formula & system & method & volume [Å³ per atom] & measured \\
\hline
B3 ZnO & [110] axis strained uniaxially by -2.4% & LDA & 11.4 & unstrained ZnO (P63mc): volume = 11.90 Å³/atom (298 K, diffraction) \\